DFT results

Task: estimate the PBE+D3(BJ) result for wurtzite CuCl (11-20) in P63mc (5.6 Å thick film) (remark: doubtful: it includes the strain energy of another functional's geometry).
Answer: surface energy 0.14 J/m2

Q: What does rev-vdW-DF2 give for Mo2Pt2SSe4Te3 in Pm?
A: The density is 8.022 g/cm³, the mean distance to the nearest neighbour is 2.551 Å, the lattice constant a is 6.060 Å, the lattice constant b is 3.533 Å, the lattice constant c is 12.76 Å and the β of the conventional cell is 95.69 °.

Task: estimate the LDA result for In2Ga4P2Sb3As in P1.
Answer: formation energy -0.21 eV/atom

Task: estimate the PW91 result for epsilon-Au3In (100) (4.7 Å thick film) (remark: doubtful: it includes the strain energy of another functional's geometry).
Answer: surface energy 0.44 J/m2

Task: estimate the PBEsol result for the (11-20) surface of Ca2SbBr in P-6m2 (5.3 Å film).
Answer: electron affinity 2.77 eV

Task: estimate the AM05 result for the (11-20) surface of Ba2ScCAs in P-6m2 (4.2 Å film) (remark: doubtful: it includes the strain energy of another functional's geometry).
Answer: surface energy 0.49 J/m2

Q: What does PBEsol give for intermetallic Co2PtNiAl4 in P4/mmm?
A: The density of states within about 0.2 eV of the Fermi level is 0.435 states/eV per atom, the shear modulus (Hill average) is 88.68 GPa, the Young's modulus (Hill average) is 230.4 GPa, the elastic constant C11 is 305.3 GPa, the elastic constant C12 is 110.2 GPa and the elastic constant C13 is 165.3 GPa.

Task: estimate the WC result for the (11-20) surface plane of tungsten molybdenum carbide (WMoC) in P3m1 (7.6 Å thick film) (remark: doubtful: it includes the strain energy of another functional's geometry).
Answer: surface energy 3.58 J/m2

Q: What does vdW-DF-cx give for a neutral N vacancy (next to 2 In, 3 Sc and 1 Y) in YSc2InN4 in C2/m (32-atom cell, from the pure elements) (remark: doubtful: it includes the strain energy of another functional's geometry)?
A: The formation energy is 2.62 eV.

Q: What does WC give for a P dopant on a Ge site (next to 3 Si and 1 Sn) in SnSi2Ge3 in P3m1 (P doping level: 8.33%) (remark: doubtful: the average over energy may be far from the value at the Fermi level itself, and can even change the other way)?
A: The density of states within about 0.4 eV of the Fermi level is 0.177 states/eV per atom.

Q: What does PBEsol give for wurtzite HgTe (10-10) (12.0 Å thick film)?
A: The mean distance to the nearest neighbour is 2.773 Å, the distance between the film's outermost nuclei is 9.794 Å and the shortest distance between two atoms is 2.711 Å.

Task: estimate the r2SCAN result for Mg6Al2ScGaO12 in Pm (remark: doubtful: it includes the strain energy of another functional's geometry).
Answer: formation energy -2.90 eV/atom

Task: estimate the PBE result for VWCN in R3m.
Answer: density of states within about 0.2 eV of the Fermi level 0.459 states/eV per atom and mean Fermi velocity 4.387 10⁵ m/s

Q: What does AM05 give for CoNi3GeSi3 in Imm2 (remark: doubtful: it includes the strain energy of another functional's geometry)?
A: The energy of mixing from Ni4GeSi3 and Co4GeSi3 in the Amm2 structure is -30.71 meV/atom.

Task: estimate the r2SCAN result for indium gallium antimonide (InGa2Sb3) in Cm.
Answer: formation energy -0.22 eV/atom

Task: estimate the r2SCAN+rVV10 result for the (010) surface plane of scandium aluminum nitride (ScAlN2) in Pna21 (10.3 Å thick film).
Answer: calculated band gap 2.95 eV

Q: What does PBE give for the (11-20) surface plane of hafnium titanium nitride (HfTiN2) in P-6m2 (4.5 Å thick film)?
A: The work function is 3.55 eV.

Q: What does WC give for the (100) surface plane of tungsten molybdenum silicide (WMoSi4) in C2/m (7.9 Å thick film) (remark: doubtful: it includes the strain energy of another functional's geometry)?
A: The surface energy is 2.55 J/m2.

Q: What does AM05 give for Zr substituting for Hf (site 1 of 3) in Hf3TiC2N2 in R3m (16.7% Zr)?
A: The density of states within about 0.4 eV of the Fermi level is 0.256 states/eV per atom.

Q: What does Stillinger-Weber (force field) give for CdHgSSe in P3m1?
A: The volume is 26.4 Å³/atom.

Q: What does LDA give for lanthanum vanadium germanide (LaVGe3) in P63/mmc?
A: The density of states within about 0.4 eV of the Fermi level is 0.488 states/eV per atom.

Task: estimate the PBE result for a two-dimensional (2D) nanosheet of Ge3AsP2.
Answer: formation energy -0.02 eV/atom

Q: What does TPSS give for BiCuSeO (100) in P4/nmm (9.7 Å thick film) (remark: doubtful: it includes the strain energy of another functional's geometry)?
A: The surface energy is 0.51 J/m2.

Q: What does PBE give for the (11-20) surface plane of zirconium niobium nitride (ZrNbN2) in P-6m2 (6.1 Å thick film)?
A: The work function is 3.74 eV.

Q: What does r2SCAN give for a Ga dopant on a Cu site in tin copper oxide (Sn3CuO4) in P4mm (1/4 substitution) (remark: doubtful: it includes the strain energy of another functional's geometry)?
A: The substitution energy is -1.62 eV.

Task: estimate the PBEsol result for Pb substituting for In (site 2 of 4) in In4AlP5 in Cm (1 in 12) (remark: doubtful).
Answer: net spin moment of the cell 0.247 μB and largest spin moment on one atom 0.030 μB

Task: estimate the PBEsol result for intermetallic BaCaMg8Y2 in P3m1.
Answer: density of states within about 0.4 eV of the Fermi level 0.892 states/eV per atom and energy of mixing from CaMg4Y and BaMg4Y in the P-6m2 structure 2.352 meV/atom

Q: What does PBE give for the (010) surface plane of gallium indium nitride (Ga3InN4) in Cm (8.3 Å thick film)?
A: The mean distance to the nearest neighbour is 1.947 Å, the distance between the film's outermost nuclei is 6.945 Å and the shortest distance between two atoms is 1.857 Å.

Task: estimate the PBE+D3(BJ) result for a neutral Se-on-S antisite defect in Pt3S2Se4 in C2/m (27-atom supercell).
Answer: mean outward shift of the defect site's first shell of neighbours 0.030 Å and largest shift of a host atom 0.037 Å

Q: What does SCAN give for a (110) film of Mg2Si (about 11 Å thick, with Ca for the outermost Mg)?
A: The work function is 2.67 eV.

Q: What does PET-OMat-S (machine-learned potential) give for WC-type MoN in P-6m2?
A: The volume is 10.2 Å³/atom.
Experimentally, MoN (P63mc) has a volume of 10.01 Å³/atom (diffraction).

Task: estimate the LDA result for the (11-20) surface of LaYO3 in P3m1 (5.7 Å film).
Answer: surface energy 1.48 J/m2